DFT results

formula & symmetry & system & functional & remark & result & observed \\
\hline
Heusler LuAu$_{2}$In & - & - & HSE06 hybrid DFT & - & volume 20.4 Å³/atom & volume = 19.84 Å³/atom (diffraction) \\
CaZn$_{3}$O$_{4}$ & P-43m & - & HSE06 hybrid DFT & - & calculated smallest direct gap 3.124 eV & - \\
CuGeP$_{2}$ & I-42d & biaxially strained by +2% in the (001) plane & PET-OMat-S (machine-learned potential) & - & lowest optical phonon at the zone centre (negative if imaginary) 96.53 cm⁻¹ & - \\
ScMn$_{2}$Si$_{2}$ & I4/mmm & - & optB88-vdW+U & - & magnetic moment 0.66 μB/atom & - \\
MgHfIrRh & F-43m & - & DFT (PBEsol) & - & resistivity at 300 K 9.8 μΩ cm & - \\
TaZr$_{3}$C$_{2}$N$_{2}$ & P-6m2 & using the TaNb$_{3}$C$_{2}$N$_{2}$ cell parameters & PBEsol+SOC & - & density of states within about 0.2 eV of the Fermi level 0.348 states/eV per atom & - \\
PdPtH$_{6}$ & R-3 & +1.6% (10-10) biaxial strain, out-of-plane dimension fixed & r2SCAN meta-GGA & - & density of states within about 0.2 eV of the Fermi level 0.124 states/eV per atom; energy relative to the unstrained cell 1.196 meV/atom; mean in-plane stress, positive in tension 1.410 GPa & - \\
NbRuNiAl & I-4m2 & under an applied pressure of 8 GPa & HSE06 hybrid DFT & without LO-TO splitting & highest zone-center phonon 362 cm-1 & - \\